1. ScRu$_{4}$Sn$_{3}$ [I4/mmm]: r2SCAN average volume per atom 16.2 Å³ per atom
2. Ba$_{2}$PtSn$_{6}$ [P$\bar{3}$m1]: r2SCAN average volume per atom 29.2 Å³ per atom
3. Y36Mo5TeO72 [P-1]: r2SCAN average volume per atom 13.5 Å³ per atom
4. zinc-blende BePo: r²SCAN+rVV10 average volume per atom 25.1 Å³ per atom
5. Mg$_{7}$Hg$_{8}$SnSi$_{16}$As$_{32}$ [I$\bar{4}$]: r²SCANh average volume per atom 23.7 Å³ per atom
6. Ca$_{2}$Ga$_{2}$GeO$_{7}$ [P2$_{1}$]: r2SCAN average volume per atom 13.5 Å³ per atom
7. Sc$_{3}$RhO$_{6}$ [R$\bar{3}$]: HSE06 average volume per atom 11.5 Å³ per atom
8. Sc6FeCu5 [Immm]: r2SCAN average volume per atom 16.8 Å³ per atom
9. wurtzite-stannite Cu$_{2}$MgSiS$_{4}$: r²SCAN+rVV10 average volume per atom 18.4 Å³ per atom; vs lab value: volume 18.83 Å³/atom (293 K, diffraction)
10. AgZnGaTe$_{3}$ [I$\bar{4}$2d]: r2SCAN average volume per atom 29.9 Å³ per atom
11. Ga4C3 [R-3m]: r2SCAN average volume per atom 12.3 Å³ per atom
12. RbClF [P4/mmm]: r²SCAN+rVV10 average volume per atom 24.0 Å³ per atom
13. CuSn2Sb3 [P3m1]: r²SCAN+rVV10 average volume per atom 27.5 Å³ per atom
14. La2MgRuO6 [R-3]: r2SCAN average volume per atom 12.2 Å³ per atom
15. Li$_{2}$PdP$_{2}$O$_{7}$ [Imma]: r²SCAN+rVV10 average volume per atom 12.0 Å³ per atom; vs lab value: volume 11.42 Å³/atom (diffraction)
16. Y$_{6}$GeS$_{4}$ [Cmcm]: r²SCAN+rVV10 average volume per atom 22.6 Å³ per atom
17. Zr3Cd3O [Fd-3m]: r²SCAN+rVV10 average volume per atom 18.2 Å³ per atom
18. CuZn$_{3}$InS$_{5}$ [C222$_{1}$]: r2SCAN average volume per atom 20.2 Å³ per atom
19. Cu$_{2}$BeSiTe$_{4}$ [I$\bar{4}$]: r²SCAN+rVV10 average volume per atom 24.8 Å³ per atom
20. Y$_{4}$C$_{7}$ [P2$_{1}$/c]: r2SCAN average volume per atom 14.5 Å³ per atom
21. Ti$_{5}$NbC$_{4}$ [C2/m]: r2SCAN average volume per atom 12.3 Å³ per atom
22. InNb$_{6}$Te$_{8}$ [R$\bar{3}$]: r2SCAN average volume per atom 27.2 Å³ per atom
23. Ti$_{3}$GeO$_{8}$ [Immm]: HSE06 average volume per atom 10.1 Å³ per atom
24. BeCdSn$_{2}$P$_{4}$ [I$\bar{4}$]: r²SCAN+rVV10 average volume per atom 22.3 Å³ per atom
25. LiSnBr$_{3}$ [R3c]: r²SCAN+rVV10 average volume per atom 28.7 Å³ per atom
26. Zr$_{2}$Hg$_{3}$In$_{3}$ [Pmmm]: r²SCAN+rVV10 average volume per atom 21.2 Å³ per atom
27. Sr$_{3}$B$_{2}$S$_{6}$ [C2/c]: r²SCAN+rVV10 average volume per atom 23.0 Å³ per atom; vs lab value: volume 23.05 Å³/atom (diffraction)
28. Y₃AgN (yttrium silver nitride) [Pnma, no. 62]: r2SCAN average volume per atom 21.6 Å³ per atom
29. Mn$_{3}$ClF$_{5}$ [Cmmm]: r²SCAN+U average volume per atom 14.4 Å³ per atom
30. Ba$_{24}$RuV$_{7}$O$_{40}$ [Imm2]: r2SCAN average volume per atom 17.6 Å³ per atom
31. MnIn31Te16S32 [Cm]: r²SCAN+rVV10 average volume per atom 30.8 Å³ per atom
32. La$_{3}$AlBr$_{3}$ [Pm$\bar{3}$m]: r²SCAN+rVV10 average volume per atom 33.1 Å³ per atom